With GGA-PBEsol, we obtain for NbRuSi (space group #187) (+3% biaxial strain in the (10-10) plane) (remark: without LO-TO splitting) a highest phonon wavenumber at q = 0 (without LO–TO splitting) of 380 cm^-1.
With GGA-PBEsol, we obtain for TaWMo4 (space group Cmmm) a formation energy from the elements of -0.10 eV/atom.
Calculations on AlAgCu₂ (space group #99) with GGA-PBEsol yield an orientationally averaged ρλ figure of merit of 8.296 10⁻¹⁶ Ω m², an in-plane ρ0 × λ (⊥ c) of 8.159 10⁻¹⁶ Ω m², a ρ × λ parallel to the c axis of 8.583 10⁻¹⁶ Ω m² and a VRH Poisson's ratio of 0.375.
Calculations on Hg4MgS5 (space group R3m) with r²SCAN yield a formation energy from the elements of -0.51 eV/atom.
Calculations on KInW₂O₈ (space group #164) with GGA-PBEsol yield a total (electronic + ionic) dielectric constant of 6.9.
When Co0.5Pd0.5 (alloy, Fm-3m) is measured, the ordered moment is 1.97 μB (for Co, magnetic diffuse neutron scattering). Calculations on L10 CoPd with optB88-vdW yield a DOS within ~0.2 eV of EF of 1.272 states/eV per atom, a ⟨vF⟩ of 3.094 10⁵ m/s, an electron spin polarization in an energy window around EF of -77.88 % and a highest spin magnetic moment among all atomic sites of 1.873 Bohr magnetons.
Calculations on Cd₂AsCl (space group #122) with GGA-PBEsol (remark: doubtful) yield a mean high-frequency relative permittivity of 7.801 and a long-wavelength refractive index n∞ averaged over polarisation directions of 2.793.
Measurements on Sb2Te3 (rhombohedral) find a highest zone-centre phonon of 165 cm⁻¹ (A1g mode). With GGA-PBEsol, we obtain for Sb₂Te₃ (space group #11) (remark: without LO-TO splitting) a highest phonon wavenumber at q = 0 (without LO–TO splitting) of 169 cm^-1.
With HSE06+D3(BJ), we obtain for BiInSb₂S₆ (space group #8) (at 2 GPa) a calculated bandgap energy of 1.17 eV.
With N12, we obtain for ordered TiSi₀.₅Ge₀.₅ (space group #10) a DOS within ~0.2 eV of EF of 0.606 states/eV per atom.
With PET-OMat-S (machine-learned potential), we obtain for Ni6In2N (space group Fm-3m) a polycrystalline longitudinal sound velocity of 4.910 km/s, a transverse wave speed cT in a polycrystalline solid of 2.302 km/s and a ΘD (elastic) of 335.5 K.
With GGA-PBEsol, we obtain for RbCsMgBrCl3 (space group I4mm) a formation energy from the elements of -1.98 eV/atom.
Calculations on In₂MnZnF₆ (space group #225) with LDA+U yield an average volume per atom of 13.8 Å³/atom.
With HSE, we obtain for Rb2SeCl4IBr (space group I4mm) a calculated minimum direct band gap of 2.817 eV.
Calculations on AlB₃As₄ (space group #160) with GGA-PBEsol yield an average volume per atom of 15.6 Å³/atom.
With PET-MAD-S 1.6 (machine-learned potential), we obtain for SrInAlTe₄ (space group #125) a stiffness matrix element C44 of 14.54 GPa, a VRH Poisson's ratio of 0.256, a polycrystalline longitudinal sound velocity of 3.003 km/s, a transverse wave speed cT in a polycrystalline solid of 1.719 km/s and a ΘD (elastic) of 173.0 K.
Calculations on AuInO₂ (space group #166) with SevenNet-0 (machine-learned potential) yield an average volume per atom of 15.4 Å³/atom.
With r2SCAN+SOC, we obtain for MoNb₅N₆ (space group #187) an average volume per atom of 10.6 Å³/atom.
With GGA-PBEsol, we obtain for ScGa₂AlN₄ (space group #65) (+2% biaxial strain in the (010) plane) a calculated bandgap energy of 0.36 eV.
Calculations on ScIn₂AlN₄ (space group #65) (at 4.5 GPa) with HSE yield a largest N–ligand distance in the first coordination shell of 2.348 angstrom and a volumetric change of -1.988 %.
Calculations on Ta₃Ir₅ (space group #38) (at 3 GPa) with r²SCAN yield a length of lattice vector a of 4.522 angstrom, a lattice constant b of 5.591 angstrom, a cell length c of 9.640 angstrom, a density ρ of 20.50 g/cc, a nearest-neighbor distance averaged over all atoms of 2.709 angstrom and a shortest Ir–neighbor distance in the first coordination shell of 2.698 angstrom.
With PET-OMat-S (machine-learned potential), we obtain for Ta₅Al (space group #65) a formation energy from the elements of -0.07 eV/atom.
With r²SCAN, we obtain for NaGaS₂ (space group #122) a lowest q = 0 optical phonon frequency ν_opt (minus sign if imaginary) of 92.33 cm^-1, a mean high-frequency relative permittivity of 4.275, a long-wavelength refractive index n∞ averaged over polarisation directions of 2.067 and a signed birefringence (nε − nω) of 0.000.
Calculations on MgIn2Se4 (space group P-42m) with r2SCAN-L yield a calculated minimum direct band gap of 1.410 eV.
With DD-r2SCANH, we obtain for H₃BOF₄ (space group #2) (at 1.5 GPa) a calculated minimum direct band gap of 14.90 eV.
Calculations on MgScCu2Ag2 (space group Imm2) with HSE yield a DOS within ~0.4 eV of EF of 0.421 states/eV per atom, an isotropic shear modulus μ (Hill approximation) of 43.26 GPa, a Young's modulus (Voigt–Reuss–Hill average) of 111.6 GPa, a max. Γ phonon freq. (computed cell) of 264.8 cm^-1, an alloy formation enthalpy from the F4̄3m parent compounds MgScCu₄ and MgScAg₄ of 22.29 meV per atom and a VRH Poisson's ratio of 0.289.
Calculations on ScAuO₂ (space group #166) (+3% biaxial strain in the (0001) plane) with PBEsol on HSE06 bands with spin–orbit coupling yield an electron mobility averaged over all directions at room temperature of 117.8 cm²/Vs, a mean mobility of electrons parallel to the strained plane at room temperature of 142.5 cm²/Vs, a μe,⊥(300 K) along the strain-plane normal of 68.28 cm²/Vs, a hole mobility μh at room temperature (averaged over directions) of 42.14 cm²/Vs, a μh (strain-plane average, 300 K) of 54.90 cm²/Vs and an out-of-plane hole mobility at room temperature (normal to the strain plane) of 16.62 cm²/Vs.
Calculations on InSnP (space group #216) with r²SCAN yield an average volume per atom of 27.3 Å³/atom.
With BEEF-vdW, we obtain for SnFe3Ge2 (space group P6/mmm) (-1.5% uniaxial strain along [11-20]) an average volume per atom of 15.6 Å³/atom.
When unstrained Sb2Se3 (Pnma) is measured, the band gap is 1.2 eV (300 K). Calculations on orthorhombic Sb₂Se₃ (space group #62) (-1% biaxial strain in the (010) plane) with sX-LDA yield a calculated bandgap energy of 1.12 eV.
With SCAN+rVV10, we obtain for Ge₂Si₅C (space group #38) a DOS within ~0.4 eV of EF of 0.072 states/eV per atom.
With HSE12, we obtain for Pt₂Pd₂Hg (space group #71) an average volume per atom of 15.9 Å³/atom.